First-principles data

AlAsSiS in #156, under biaxial strain of +1% in the (0001) plane, other dimensions fixed / r2SCAN+D3(BJ) / mean electron mass: 0.55 m_e
Pt6CdAl in #123, at the lattice parameters of Pt6InAl / PET-OMat-S (machine-learned potential) / elastic constant C44: 73.22 GPa / Poisson's ratio (Hill average): 0.377 / longitudinal speed of sound in a polycrystal: 3.858 km/s / transverse speed of sound in a polycrystal: 1.715 km/s / elastic Debye temperature: 229.5 K
PrNi5 in #191, +1.6% biaxial strain parallel to (0001) / GGA-PBEsol / volume: 13.3 Å³/atom; vs experimental value: unstrained PrNi5 (P6/mmm): volume 14.12 Å³/atom (diffraction)
K5CoSeO2 in #123 / AM05+U+SOC / net moment: 0.22 μB/atom
U2N3 in #164 / DFT-LDA / volume: 12.9 Å³/atom; vs experimental value: volume 13.82 Å³/atom (diffraction)
Al7P5Sb2 in #160 / HSE / computed smallest direct gap: 1.433 eV
WCr2PtC in P4/mmm, +0.5% biaxial strain in the (001) plane / r²SCAN / strain normal to the (001) plane: -0.136 %
hcp Ni in P63/mmc / DFT-LDA / density of states within about 0.2 eV of the Fermi level: 1.922 states/eV per atom / mean Fermi velocity: 2.046 10⁵ m/s / spin polarisation near the Fermi level: -83.32 % / largest spin moment on one atom: 0.623 μB / energy relative to the fcc structure: 27.46 meV/atom; vs experimental value: Ni (Fm-3m): ordered moment 0.6 μB (for Ni, reduced to saturation at 0 K)
C10H24Cu2N4O8 in #2, at a pressure of 4 GPa / DFT-LDA (remark: not the ground state) / largest spin moment on one atom: 0.000 μB
Cd2HgZnS4 in Pm, +3% biaxial strain in the (001) plane / GLLB-SC / computed smallest direct gap: 1.562 eV
CdBi2S4 in #166 / r2SCAN+D3(BJ) / hole mass (harmonic mean over directions): 1.434 m_e
ordered Mg0.25Cd0.75Se0.75Te0.25 in #25, +0.5% biaxial strain parallel to (001) / r²SCAN / energy relative to the unstrained cell: 0.309 meV/atom / mean in-plane stress, positive in tension: 0.584 GPa